Simulation summary

| compound | space group | case | theory | remark | calculated band gap [eV] | measured |
|---|---|---|---|---|---|---|
| W3MoO12 | P4/mmm | +1% biaxial strain in the (001) plane, other dimensions held | DFT-PBEsol | - | 0.20 | - |
| Fe1 Mn1 O6 P2 | #146 | -1.5% biaxial strain in the (0001) plane | DFT-PBEsol | - | 0.71 | - |
| rhombohedral KNbO3 | - | - | GLLB-SC | - | 4.64 | - |
| NiPS3 | - | sheet, +4.5% biaxial strain in its plane | DFT (LDA) | doubtful | 0.00 | - |
| Ge2SbGaTe5 | P3m1 | -0.8% biaxial strain in the (0001) plane | DFT (LDA) | - | 0.00 | - |
| α-Si3N4 | P31c | - | PBE0@PBE | - | 6.87 | optical gap 5.6 eV (powder, diffuse reflectance edge) |
| Co1 Ru1 | #166 | +5.4% shear strain between [11-20] and [1-100] | DFT-PBEsol | not the ground state | 0.00 | - |
| Hg1 O4 S1 | #31 | on the lattice of CdSO4 | HSE03 | - | 3.13 | unstrained Hg1 O4 S1 (Pmn21): band gap 4.13 eV (298 K, UV-Vis-NIR transmittance) |